compound, space group, case, method, remark, result, observed
SiS2, P42/nmc, -, r²SCAN+D3(BJ), -, electron effective mass m* 0.39 m_0, -
titanium orthosilicate (TiSiO4), "Cmmm, No. 65", "(010) facet, 9.6 Å thick film", PBE, -, mean distance to the closest neighbouring atom 1.836 Å; geometric slab thickness excluding atomic radii 8.711 Å; shortest interatomic contact 1.721 Å, -
ordered Nb0.5Ta0.5Si, "Pmm2, No. 25", -, PW91, -, average DOS within approximately ±0.4 eV of the Fermi level 0.406 states/eV per atom, -
ordered RuGe0.5Si0.5, "P21, No. 4", "(001) facet, 14.5 Å thick film", LAK, doubtful: it includes the strain energy of another functional's geometry, surface energy per unit area 2.00 J/m², -
HfSc2N3, "Immm, No. 71", -, PET-OMAD-S (machine-learned potential), -, "isotropic shear modulus μ (Hill approximation) 176.3 GPa; Young's modulus E in the Hill approximation 413.8 GPa; highest Γ-point phonon frequency of the simulation cell 582.4 1/cm; E_mix (ref. HfN and ScN, both Fm-3m) -82.41 meV/atom; Poisson's ratio from the Hill-averaged bulk and shear moduli 0.174; polycrystalline longitudinal elastic wave velocity vl 7.614 km s⁻¹", -
CaMnBi2, "P4/nmm, No. 129", -, PET-OMat-S (machine-learned potential), not the ground state, cell volume per atom 27.9 Å3/atom, volume 28.05 Å³/atom (diffraction)
MgSn3O4, "I4mm, No. 107", "two-dimensional structure, 1-layer-thick film", rev-vdW-DF2, doubtful, conduction band minimum below the vacuum level 2.94 eV, -
spinel cadmium chromite, -, "substitutional gallium impurity at the cadmium site, 1-in-4 replacement", r2SCAN, -, substitution energy 0.14 eV, -
rock salt gadolinium mononitride, -, "(001) facet, 9.8 Å thick film", PBEsol, -, average DOS within approximately ±0.2 eV of the Fermi level 0.031 states/eV per atom; spin polarisation in the vicinity of the Fermi level 58.26 %; largest single-site spin moment (m_max) 6.907 μB, -
Zr2Al, "I4/mcm, No. 140", "neutral aluminum vacancy, 24-atom supercell, Al-rich conditions", PET-OMat-S (machine-learned potential), -, defect formation enthalpy ΔHf 2.12 eV, -
Ga2AlSbAs2, "Imm2, No. 44", "(100) facet, 8.3 Å thick film", HSE06@PBE, -, calculated smallest direct gap 1.382 eV, -
CaLi2, -, "(10-10)-oriented slab, thickness t ≈ 11 Å", PBE, -, calculated E_gap 0.00 eV, -
CuIr, "P4/mmm, No. 123", -, PBE, -, out-of-plane (c-axis) ρλ product 5.904 10⁻¹⁶ Ω m², -
Ga4Al3As7, "Cm, No. 8", "substitutional beryllium impurity at the aluminum site (site 2 of 3), 1-in-6 replacement", PBE, -, lattice parameter a 17.64 Å; b 4.047 Å; c-axis length 9.873 Å; average bond length at the dopant site (4 nearest neighbors) 2.302 Å; ΔV/V (per-atom volumes) -2.051 %, -
ordered W0.5Mo0.5Si2, "P21/m, No. 11", "(010) facet, 4.5 Å thick film", rSCAN, -, average DOS within approximately ±0.2 eV of the Fermi level 0.548 states/eV per atom, -
ordered Mg0.2Zn0.8S, "Imm2, No. 44", "(100) facet, 5.7 Å thick film", r2SCAN, -, conduction band minimum below the vacuum level 3.19 eV, -
TiTaC, -, "(11-20) film, about 9 Å thick, with Nb for the outermost Ta", PBE, -, average DOS within approximately ±0.2 eV of the Fermi level 0.789 states/eV per atom, -
Rh, -, "(110) film, about 8 Å thick, with Fe for the outermost Rh", rev-vdW-DF2, -, E_vac − EF 4.38 eV, -
CdHgSeTe, R3m, "Cl substituting for Se, 1 in 7", PBE+D3, doubtful: it includes the strain energy of another functional's geometry, substitution energy 0.17 eV, -
LaY2AlO6, R3, -, PBEsol, -, bulk modulus K 148 GPa, -
La2HfZrO7, Imma, -, revPBE, doubtful, electron effective mass m* 1.10 m_0, -
Sc3AlGaN5, "Imm2, No. 44", -, PET-OMat-S (machine-learned potential), doubtful: the cell and its end members may not have kept one structure, "E_mix (ref. Sc3Al2N5 and Sc3Ga2N5, both Immm) 3.421 meV/atom", -
Sn2S3Se, C2/m, -, r²SCAN+D3(BJ), -, lattice parameter a 13.77 Å; b 3.703 Å; c-axis length 12.81 Å; crystal density 4.762 g cm⁻³; mean distance to the closest neighbouring atom 2.581 Å; conventional unit cell angle β 118.2 °, -
β-strontium disilicide, -, "(110) facet, 4.7 Å thick film", PBE+D3, doubtful: it includes the strain energy of another functional's geometry, surface energy per unit area 0.83 J/m², -
Ta2W2CN3, "Cmm2, No. 35", "substitutional hafnium impurity at the tungsten site, 1-in-8 replacement", PBEsol, -, average DOS within approximately ±0.4 eV of the Fermi level 0.132 states/eV per atom, -
rhombohedral indium sesquioxide, -, "(0001) facet, 7.4 Å thick film", revPBE, -, ionization energy 6.28 eV, In2O3 (Ia-3): ionisation energy 8.15 eV
In6PAs3Sb2, "Pmm2, No. 25", "neutral antimony vacancy (site 2 of 2), relative to the pure elements, supercell of 24 atoms", MACE-MPA-0 (machine-learned potential), -, defect formation enthalpy ΔHf 1.60 eV, -
metallic lithium (Li), "Fm-3m, No. 225", "(001) facet, 4.3 Å thick film", PBEsol, -, surface energy per unit area 0.52 J/m², -
low cristobalite (silicon dioxide), -, "(100) facet, 12.6 Å thick film", PBE+D3(BJ), -, conduction band minimum below the vacuum level 4.34 eV, "SiO2 (amorphous): electron affinity 0.9 eV (300 K, approximate)"
TiBr3, R-3, "sheet, 1 layer", r2SCAN, -, conduction band minimum below the vacuum level 4.97 eV, -
Al12As9SbP2, Pm, -, MS2, doubtful: it includes the strain energy of another functional's geometry, "E_mix (ref. Al4As3Sb and Al4As3P, both Pmm2) 4.405 meV/atom", -
ThSiO4, I41/amd, -, r2SCAN, -, lattice parameter a 7.151 Å; c-axis length 6.328 Å; crystal density 6.653 g cm⁻³; mean distance to the closest neighbouring atom 1.760 Å; mean separation ⟨d⟩ between silicon and its 4 closest neighbors 1.637 Å, "a = 7.12, c = 6.32 Å (thorite), density 6.7 g/cm³ (thorite)"